Au5Sn4 (space group I4/m), (001) surface, 8.1 Å film by GGA-PBEsol => mean distance to the closest neighbouring atom 2.709 Å, separation of the film's two opposite outermost atomic planes 7.412 Å, minimum interatomic distance 2.673 Å
TiTaWRu (space group P4mm) by GGA-PBEsol => second-order elastic constant C13 159.5 GPa, second-order elastic constant C33 402.2 GPa, second-order elastic constant C44 94.00 GPa, Poisson's ratio νH in the Hill approximation 0.321, isotropic aggregate VP 5.209 km/s, isotropic aggregate VS 2.676 km/s
CuMnTe₂ (space group P4̄m2) by MACE-MPA-0 (machine-learned potential) => Voigt–Reuss–Hill shear modulus 13.23 GPa, polycrystalline Young's modulus (Hill) 36.22 GPa, second-order elastic constant C11 69.31 GPa, second-order elastic constant C12 28.21 GPa, second-order elastic constant C13 40.78 GPa, second-order elastic constant C33 57.90 GPa
CuAu₂Te₄ (space group C2/m), neutral point defect Bᵢ, 28-atom simulation cell, with respect to the elemental phases by HSE (remark: doubtful: it includes the strain energy of another functional's geometry) => formation energy 2.27 eV
Zr₄NbPd₃ (110) surface (space group P4/mmm), film thickness 7.2 Å by HSEsol => vacuum work function 4.01 eV
BaZrAs2O8 (space group C2/m) by HSE => calculated maximum bandgap in the neighbourhood of the Fermi energy 5.748 eV, calculated energy gap between occupied and unoccupied states 5.748 eV
Ti₂Te (space group I4/mmm) by r²SCAN => cell length a 3.534 Å, lattice parameter c 8.763 Å
La₂IrGe₃ (space group Fmmm), point defect Pd_{Ir}, 1 of 4 replaced by GGA-PBEsol => electronic DOS in a window of about ±0.4 eV centered on the Fermi energy 0.458 states/eV per atom
monoclinic V₆C₅ (space group C2/m), neutral point defect Nᵢ, vanadium-rich, 33 atoms/cell by HSE (remark: doubtful: it includes the strain energy of another functional's geometry) => formation energy 0.33 eV
ordered In₀.₄Al₀.₆As₀.₈Sb₀.₂ (space group I4̄m2), point defect Sn_{As} (site 2 of 2), 1 of 12 replaced by r2SCAN+D3(BJ) (remark: doubtful: it includes the strain energy of another functional's geometry) => substitution energy E_sub 2.12 eV
Mg₃La₄Y (110) surface (space group P4/mmm), film thickness 13.6 Å by MGGAC => calculated bandgap energy 0.00 eV
Co₃Pt₄Cu (110) surface (space group P4/mmm), film thickness 7.6 Å by r2SCAN+rVV10 => vacuum work function 5.16 eV
SnBiSe₃ (space group R3̄) by rev-vdW-DF2 => volume per atom 29.4 Å3/atom
Nb5W2 (space group I4/mmm), (100) surface, 8.0 Å film by r2SCAN+SOC (remark: doubtful: it includes the strain energy of another functional's geometry) => surface energy γ 2.95 J m-2
Zr4Ti3N7 (space group P-1), Mo substituting for Ti (site 2 of 2), 1 in 6 by GGA-PBEsol => electronic DOS in a window of about ±0.4 eV centered on the Fermi energy 0.368 states/eV per atom
wolframite-type NiMoO₄, point defect Ca_{Mo}, 25% Ca substitution by HSE (remark: not the ground state) => calculated maximum bandgap in the neighbourhood of the Fermi energy 1.620 eV, calculated energy gap between occupied and unoccupied states 1.620 eV, total magnetic moment per cell 4 μ_B, largest local magnetic moment (spin contribution) 1.037 μ_B [experiment: undoped NiMoO4 (P2/c): band gap 1.7 eV (polycrystal, 295 K, optical reflectance edge)]
NbS₃-I (space group P1̄), point defect Cr_{Nb} (site 1 of 2), 1 of 8 replaced by DFT-LDA (remark: doubtful: it includes the strain energy of another functional's geometry) => substitution energy E_sub 2.38 eV
Ti₇CN₆ (space group C2/m), neutral point defect V_{Ti} (site 4 of 4), 42-atom simulation cell, with respect to the elemental phases by MACE-MPA-0 (machine-learned potential) => formation energy 3.65 eV
AgAlSe₂ (space group P4̄m2) by GGA-PBEsol => second-order elastic constant C44 22.41 GPa, Poisson's ratio νH in the Hill approximation 0.369, isotropic aggregate VP 4.130 km/s, isotropic aggregate VS 1.880 km/s, Debye temperature derived from elastic moduli 218.4 K
ordered PtSe₁.₅Te₀.₅, two-dimensional structure by HSEsol => valence band maximum below the vacuum level 5.60 eV
BaSr₂Ca₃ (110) surface (space group P4/mmm), film thickness 13.0 Å by v2-sregTM (remark: doubtful: the cells may differ in a second way, such as a distortion that only some of them made, so their differences needn't come from the stated change) => vacuum work function 2.65 eV
Zn3S2Se (space group P-4m2), Te substituting for Se, 1 in 8 by r2SCAN+D3(BJ) => calculated maximum bandgap in the neighbourhood of the Fermi energy 2.024 eV, calculated energy gap between occupied and unoccupied states 2.024 eV
Ti₄Mo₃ (010) surface (space group Cm), film thickness 7.9 Å by HSE => vacuum work function 3.42 eV
Nb2Mo3 (space group R-3m), neutral B interstitial, 35-atom cell by r²SCAN => electronic DOS in a window of about ±0.4 eV centered on the Fermi energy 0.534 states/eV per atom